Task: estimate the HSE06 hybrid DFT result for the magnesium cadmium telluride MgCd3Te4 [Pmm2] (+1.2% shear strain between [001] and [010]).
Answer: computed smallest direct gap 1.885 eV, energy relative to the unstrained cell 0.312 meV/atom and shear stress 0.238 GPa

Task: estimate the HISS result for Mg5S4Se [R3m].
Answer: computed smallest direct gap 4.238 eV

When BiBrS (Pnma) is measured, the smallest direct gap is 1.97 eV (nanostructure, diffuse reflectance).
Task: estimate the HSE06+D3(BJ) result for BiBrS [P63mc] (on the lattice of BiSeBr).
Answer: computed smallest direct gap 2.507 eV

Q: What does PBE0-1/3 give for Br2ILu [Cmcm]?
A: The computed smallest direct gap is 4.867 eV.